Calculated properties

BiInS2(2 0 -1) surface in P21/m
functional: r²SCAN+rVV10
vacuum work function: 5.03 eV

NbRhGe(11-21) surface in P-62m
functional: r²SCAN+rVV10
surface energy: 2.12 J m⁻²

Sc7Ti2TaN10(1 0 2) surface in C2/m
functional: r2SCAN meta-GGA
surface energy: 1.46 J m⁻²

Al2TeSe in R3m
functional: r²SCAN+rVV10
formation energy from the elements: -0.59 eV/atom

Pt7Te6 in R-3m
functional: r²SCAN+D4
B_0: 64 GPa

ZnAlAsSe in R3m
functional: r²SCAN+rVV10
atomic volume: 22.6 Å3/atom

IrTe2 (iridium ditelluride) in Pnma
functional: r2SCAN meta-GGA
calculated electronic band gap: 0.00 eV
experimental value: IrTe2 (C2/m): band gap 0 eV (a metal, no gap)

ZnGeN2 in I-42d, temperature: 300
functional: Boltzmann equation in r²SCAN
mean κ_lat at room temperature obtained by solving the phonon Boltzmann equation with r2SCAN force constants: 64.18 W/mK
κ_lat along the lowest-conductivity axis (T = 300 K, r²SCAN): 61.6 W/mK
κ_L,max/κ_L,min at room temperature (r2SCAN, BTE): 1.13
average phonon broadening relative to mode frequency at room temperature from the BTE with the r2SCAN functional: 0.65 %
relative coherence contribution to the lattice thermal conductivity at room temperature (BTE, r2SCAN): 0.51 %